First-principles data

A (110)-oriented film of hafnium monocarbide (HfC) (about 14 Å thick, with Zr for the outermost Hf) was studied in PBE (remark: doubtful), where its electronic DOS in a window of about ±0.2 eV centered on the Fermi energy equals 0.302 states/eV per atom.
Within r2SCAN, the (0001) surface of hcp elemental silver (P63/mmc, no. 194) (12.0 Å film) is found to have an electronic DOS in a window of about ±0.2 eV centered on the Fermi energy of 0.282 states/eV per atom.
The (001) surface of Ti2ZrN3 (Immm, no. 71) (4.6 Å film) was studied in PBE, where its electronic DOS in a window of about ±0.2 eV centered on the Fermi energy equals 0.541 states/eV per atom.
A (100) film of RuCo2 (about 9 Å thick ({10-12} on the underlying hexagonal axes), with Ir for the outermost Co) was studied in PBEsol, where its electronic DOS in a window of about ±0.2 eV centered on the Fermi energy equals 1.407 states/eV per atom, its spin polarization near E_F equals -8.74 % and its maximum spin magnetic moment on a single atom equals 1.475 Bohr magnetons.
Within PBEsol, the (110) surface of Ti2NbN3 (I4/mmm) (6.4 Å film) is found to have an electronic DOS in a window of about ±0.2 eV centered on the Fermi energy of 0.468 states/eV per atom.
Within LDA, a (010)-oriented film of iron diantimonide (FeSb2) (about 13 Å thick) (remark: doubtful) is found to have an electronic DOS in a window of about ±0.2 eV centered on the Fermi energy of 0.808 states/eV per atom.
The (001) surface of fcc iridium (Fm-3m, no. 225) (11.5 Å film) was studied in PBEsol, where its electronic DOS in a window of about ±0.2 eV centered on the Fermi energy equals 0.936 states/eV per atom.
Within r2SCAN, a 2D form of 3R-niobium diselenide (2 layers) is found to have an electronic DOS in a window of about ±0.2 eV centered on the Fermi energy of 0.850 states/eV per atom.
Within r2SCAN, phi-In2Ag (I4/mcm, no. 140) is found to have an electronic DOS in a window of about ±0.2 eV centered on the Fermi energy of 0.378 states/eV per atom.
The (100) surface of V3RuCo2Si3 (Imm2) (5.8 Å film) was studied in PBEsol, where its electronic DOS in a window of about ±0.2 eV centered on the Fermi energy equals 1.001 states/eV per atom.
CaMnBi2 (P4/nmm) was studied in r2SCAN (remark: not the ground state), where its electronic DOS in a window of about ±0.2 eV centered on the Fermi energy equals 0.573 states/eV per atom, its spin polarization near E_F equals -29.94 % and its maximum spin magnetic moment on a single atom equals 4.032 Bohr magnetons. When it is measured, the ordered moment is 3.73 μB (for Mn, at 10 K, by neutron diffraction, on a powder).
Within revPBE, Pt2GeSi (Pmc21, no. 26) is found to have an electronic DOS in a window of about ±0.2 eV centered on the Fermi energy of 0.223 states/eV per atom.
Within PBE, the (110) surface of half-Heusler NiMnAs (6.0 Å film) is found to have an electronic DOS in a window of about ±0.2 eV centered on the Fermi energy of 0.472 states/eV per atom, a spin polarization near E_F of 35.50 % and a maximum spin magnetic moment on a single atom of 3.647 Bohr magnetons.
The (010) surface of ZrHfCo4Si4 (C2/m, no. 12) (5.5 Å film) was studied in r2SCAN, where its electronic DOS in a window of about ±0.2 eV centered on the Fermi energy equals 0.922 states/eV per atom.
The (010) surface of Ta2AsP (Imm2) (6.8 Å film) was studied in LDA, where its electronic DOS in a window of about ±0.2 eV centered on the Fermi energy equals 0.513 states/eV per atom.
Within PW91, the (110) surface of InCd (P4/nmm, no. 129) (6.7 Å film) (remark: doubtful: the k-mesh, or the interpolation on it, may be too coarse) is found to have an electronic DOS in a window of about ±0.2 eV centered on the Fermi energy of 0.447 states/eV per atom.
Within PBEsol, the (110) surface of CsCl-type FeCo (15.8 Å film) is found to have an electronic DOS in a window of about ±0.2 eV centered on the Fermi energy of 0.665 states/eV per atom, a spin polarization near E_F of -52.71 % and a maximum spin magnetic moment on a single atom of 2.845 Bohr magnetons.
The (100) surface of MnP-type nickel germanide (8.1 Å film) was studied in PBE, where its electronic DOS in a window of about ±0.2 eV centered on the Fermi energy equals 0.544 states/eV per atom.
Within LDA (VWN), the (100) surface of SnNi2Sc2 (P4/mbm, no. 127) (10.7 Å film) is found to have an electronic DOS in a window of about ±0.2 eV centered on the Fermi energy of 0.594 states/eV per atom.
Within PBE, the (010) surface of TiTaAl6 (C2/m) (9.5 Å film) is found to have an electronic DOS in a window of about ±0.2 eV centered on the Fermi energy of 0.585 states/eV per atom.
HfNbC2 (P-6m2) was studied in PBEsol, where its electronic DOS in a window of about ±0.2 eV centered on the Fermi energy equals 0.491 states/eV per atom and its mean Fermi speed equals 4.563 10⁵ m/s.
Pd2CaGe2 (I4/mmm, no. 139) was studied in MS2, where its electronic DOS in a window of about ±0.2 eV centered on the Fermi energy equals 0.502 states/eV per atom.
A 2D form of SnSiTe (P4/nmm, no. 129) (1 layer) was studied in r2SCAN+rVV10, where its electronic DOS in a window of about ±0.2 eV centered on the Fermi energy equals 0.400 states/eV per atom.
Within LDA, the (100) surface of In (I4/mmm) (11.5 Å film) is found to have an electronic DOS in a window of about ±0.2 eV centered on the Fermi energy of 0.574 states/eV per atom.
Within LDA, the (100) surface of Ti3CN2 (C2/m, no. 12) (13.5 Å film) is found to have an electronic DOS in a window of about ±0.2 eV centered on the Fermi energy of 0.352 states/eV per atom.
The (001) surface of PtBaSi (P213, no. 198) (13.3 Å film) was studied in PBE, where its electronic DOS in a window of about ±0.2 eV centered on the Fermi energy equals 0.427 states/eV per atom.
The (100) surface of PdPtSi2 (Pmn21, no. 31) (7.1 Å film) was studied in rev-vdW-DF2, where its electronic DOS in a window of about ±0.2 eV centered on the Fermi energy equals 0.395 states/eV per atom.
The (0001) surface of Co3Si (P63/mmc, no. 194) (5.9 Å film) was studied in PBEsol, where its electronic DOS in a window of about ±0.2 eV centered on the Fermi energy equals 1.235 states/eV per atom, its spin polarization near E_F equals -66.35 % and its maximum spin magnetic moment on a single atom equals 1.367 Bohr magnetons.
The (100) surface of C54 titanium disilicide (Fddd, no. 70) (3.6 Å film) was studied in PBE, where its electronic DOS in a window of about ±0.2 eV centered on the Fermi energy equals 0.633 states/eV per atom.
Within PBE, the (11-20) surface of WHfC (P3m1, no. 156) (4.6 Å film) is found to have an electronic DOS in a window of about ±0.2 eV centered on the Fermi energy of 0.576 states/eV per atom.
W3Ta2 (Fmmm, no. 69) was studied in PBE, where its electronic DOS in a window of about ±0.2 eV centered on the Fermi energy equals 0.563 states/eV per atom.
Within r2SCAN+rVV10, a sheet of TaWMo2S8 (Cm) (2 layers) is found to have an electronic DOS in a window of about ±0.2 eV centered on the Fermi energy of 0.258 states/eV per atom.